crystal; symmetry; case; theory; remark; result; experimental value
hexagonal Rh (elemental rhodium); P63/mmc, No. 194; -; AM05; doubtful; Fermi-surface average of v_F 4.208 10⁵ m/s; -
GeSi7C8; P3m1; -; DFT (r2SCAN); -; "elastic stiffness c13 51.60 GPa; elastic stiffness c33 560.6 GPa; elastic stiffness c44 167.2 GPa; Poisson's ratio from the Hill-averaged bulk and shear moduli 0.159; Vickers hardness predicted by an empirical model 29.67 GPa; polycrystalline longitudinal elastic wave velocity v_l 11.60 km s⁻¹"; -
2H-gallium monoarsenide; -; -; MACE-MPA-0 (machine-learned potential); -; compression modulus 66 GPa; GaAs (F-43m): bulk modulus 74.8 GPa
trigonal C1 Ge5 Si6; P3m1, No. 156; (0001) in-plane biaxial strain of -3%; PET-MAD-S 1.6 (machine-learned potential); -; "E_strained − E_unstrained 22.96 meV/atom; mean in-plane stress (negative in compression) -6.526 GPa"; -
hexagonal ordered CdS0.5Te0.5; P63mc, No. 186; P3m1 site ordering, fraction of unlike pairs = 50%; DFT-PBEsol; -; E − E(P3m1 order, 25% unlike pairs) 4.641 meV/atom; -
tetragonal ordered SrPd2AsSb0.5P0.5; P4mm, No. 99; -; DFT-PBE; -; density of states within about 0.2 eV of the Fermi energy 0.435 states/eV per atom; -
tetragonal Co1 Mo1 Ni1; I4mm, No. 107; -; MACE-MPA-0 (machine-learned potential); without LO-TO splitting; top zone-centre optical mode 212 cm⁻¹; -
C (carbon); -; two-dimensional (2D) nanosheet, under an in-plane biaxial strain of -2.4%; CHGNet 0.3.0 (machine-learned potential); -; "E_strained − E_unstrained 42.67 meV/atom; avg. in-plane σ_2D (tension > 0) -11.44 N/m"; -
monoclinic ordered AlSb0.25P0.25As0.5; Pm, No. 6; -; HSE06@PBE; -; theoretical E_g (direct) 1.329 eV; -
trigonal Ge2 Lu2 O5; P-3m1, No. 164; P = 3 GPa; HSE06@PBE; -; theoretical VBM–CBM gap 1.5 eV; -
trigonal Al1 In1 N1 Sb1; P3m1, No. 156; -; SevenNet-0 (machine-learned potential); -; formation energy from the elements 0.0 eV per atom; -
cubic Cl6 Cs2 Ta1; Fm-3m, No. 225; -; DFT-PBEsol; -; volume 30 Å³ per atom; volume 30.10 Å³/atom (200 K, diffraction)